formula, space group, case, method, remark, ω_max(Γ) [cm⁻¹], experiment
HgK2Te, "Fm-3m, no. 225", -, PET-OMat-S+D3(BJ) (machine-learned potential), without LO-TO splitting, 121, -
Sn3TeS2Se3, "P3m1, no. 156", -, r²SCAN+rVV10, without LO-TO splitting, 322, -
MoSi2-type Au2Al, I4/mmm, -0.8% uniaxial strain along [110], PBEsol, without LO-TO splitting, 210, -
YTiAl, P4/nmm, -, MACE-MPA-0 (machine-learned potential), without LO-TO splitting, 249, -
BiSbTe3, "P2/m, no. 10", at 1.5 GPa, PET-OMAD-S+D3(BJ) (machine-learned potential), without LO-TO splitting, 160, "BiSbTe3 (alloy, R-3m) at ambient pressure: highest zone-centre phonon = 155.5 cm⁻¹ (Raman)"
Pt2LaSrAs2, "P-3m1, no. 164", -, PBEsol, without LO-TO splitting, 216, -
ordered Ba0.5Ca0.5IrN, "P-4m2, no. 115", -, PBEsol, without LO-TO splitting, 852, -
A15 SnMo3, -, -1% biaxial strain in the (001) plane, HISS, without LO-TO splitting, 270, -